Computed values

When Mn (Im-3m) is calculated with DFT (PBEsol) (remark: not the ground state), the mean atomic volume is 10.4 Å³/atom. Experimentally, Mn (I-43m) has a volume of 12.20 Å³/atom (diffraction).
When NbZr2HfO8 (P-4m2, tetragonal) (+3% (110) biaxial strain) is calculated with DFT (PBEsol), the mean atomic volume is 11.3 Å³/atom.
When TlZn3PAs2 (P-6m2, hexagonal) (-0.5% (0001) biaxial strain) is calculated with optB88-vdW, the mean atomic volume is 22.8 Å³/atom.
When Cu2ZnSnS4 (CZTS) (I-4, tetragonal) (+2% (001) biaxial strain) is calculated with PBE+D3(BJ), the mean atomic volume is 20.1 Å³/atom. Experiment gives unstrained Cu2ZnSnS4 (I-4) a volume of 20.02 Å³/atom (293 K, diffraction).
We ran PET-OMAD-S+D3(BJ) (machine-learned potential) on HfPtSi (F-43m) and found that its mean atomic volume is 17.9 Å³/atom. As measured, HfPtSi (Pnma) has a volume of 15.91 Å³/atom (diffraction).
We ran SevenNet-l3i5+D3(BJ) (machine-learned potential) on In2GaAlO6 (Cm) (+2% biaxial strain in the (001) plane) and found that its mean atomic volume is 12.1 Å³/atom.
We ran DFT (PBE) on simple cubic tin and found that its mean atomic volume is 29.4 Å³/atom. Experimentally, Sn (I41/amd) has a volume of 27.06 Å³/atom (298 K, diffraction).
When InAl3As4 (P-43m, cubic) is calculated with DFT (PBE), the mean atomic volume is 24.9 Å³/atom.
We ran MACE-MPA-0 (machine-learned potential) on GeSi2N4 (Imma) (-1.6% biaxial strain in the (001) plane) and found that its mean atomic volume is 8.8 Å³/atom.
When V2Nb2CN3 (Imm2, orthorhombic) (-3% strain applied along the [001] axis) is calculated with PET-MAD-S 1.6 (machine-learned potential), the mean atomic volume is 9.7 Å³/atom.
We ran SevenNet-l3i5 (machine-learned potential) on BaSc2NbO6 (R32) and found that its mean atomic volume is 13.8 Å³/atom.
We ran PET-MAD-S 1.6 (machine-learned potential) on Sn2Si (Imma, orthorhombic) (+0.5% strain applied along the [010] axis) and found that its mean atomic volume is 29.8 Å³/atom.
When Ta3Mo5 (Pmmm) (+1.5% biaxial strain in the (010) plane) is calculated with PET-MAD-S 1.6 (machine-learned potential), the mean atomic volume is 16.8 Å³/atom.
When Mo2Ti (Fmmm, orthorhombic) is calculated with PET-OMat-S (machine-learned potential), the mean atomic volume is 15.9 Å³/atom.
When SrCoSeO2 (P4/mmm) is calculated with DFT (PBE), the mean atomic volume is 15.9 Å³/atom.
When PdZrCu2 (P4/mmm, tetragonal) is calculated with DFT (PBEsol), the mean atomic volume is 14.8 Å³/atom.